{"formula": "monoclinic SbAl2PAs2", "sg": "Cm", "xc": "GGA-PBE", "remark": "without LO-TO splitting", "top zone-centre optical mode [cm-1]": 406}
{"formula": "La3In", "sg": "P63/mmc", "xc": "GGA-PBEsol", "mean atomic volume [Å3/atom]": 30.8, "experiment": "La3In (Pm-3m): volume 32.88 Å³/atom (diffraction)"}
{"formula": "NaScHfTiO6", "sg": "F-43m", "xc": "GGA-PBEsol", "average electron effective mass [m0]": 0.68}
{"formula": "orthorhombic HfPbO2S", "sg": "Pmm2", "case": "at 4 GPa", "xc": "GGA-PBE", "calculated energy gap [eV]": 1.41}
{"formula": "monoclinic GeSiAs2O", "sg": "Cc", "case": "-2.4% biaxial strain in the (100) plane", "xc": "HSE06@PBE", "remark": "doubtful: the step to a band edge, which was taken from another method's bands, may not hold here", "calculated Eg^dir [eV]": 1.439}
{"formula": "tetragonal Ag3Co3Fe2", "sg": "P4mm", "case": "+1.5% uniaxial strain along [001]", "xc": "LDA", "remark": "doubtful", "spin polarization near the Fermi level [%]": -55.28}
{"formula": "rhombohedral LiBS2", "sg": "R3m", "xc": "GGA-PBE", "a-axis lattice constant [Å]": 3.376, "lattice constant c [Å]": 18.73, "mass density [g/cc]": 2.207, "mean nearest-neighbour distance [Å]": 1.976, "shortest B–X distance (X in the first shell) [Å]": 1.763, "maximum distance from B to its first-shell neighbors [Å]": 1.763}
{"formula": "orthorhombic tridymite (SiO2)", "sg": "C2221", "case": "+0.8% uniaxial strain along [100]", "xc": "non-SCC DFTB (tight binding)", "total energy per atom referenced to zero strain [meV atom⁻¹]": 0.123, "uniaxial normal stress (compression negative) [GPa]": 0.349}
{"formula": "trigonal Ni2Co4Fe3Si3", "sg": "P-3m1", "case": "-2% biaxial strain in the (0001) plane", "xc": "GGA-PBE", "total magnetic moment per atom [μB/atom]": 1.08}
{"formula": "tetragonal TiZrBa2O6", "sg": "P4/mmm", "case": "at 2 GPa", "xc": "GGA-PBEsol", "a-axis lattice constant [Å]": 4.084, "lattice constant c [Å]": 8.099, "mass density [g/cc]": 6.266, "mean nearest-neighbour distance [Å]": 2.164, "shortest Ba–X distance (X in the first shell) [Å]": 2.818, "maximum distance from Ba to its first-shell neighbors [Å]": 2.935}
{"formula": "B20 RuGe", "sg": "P213", "case": "at 4 GPa", "xc": "SCAN", "mean atomic volume [Å3/atom]": 13.8}
{"formula": "hexagonal Fe3C2Ge", "sg": "P63/mmc", "xc": "PET-OMat-S (machine-learned potential)", "mean atomic volume [Å3/atom]": 9.8}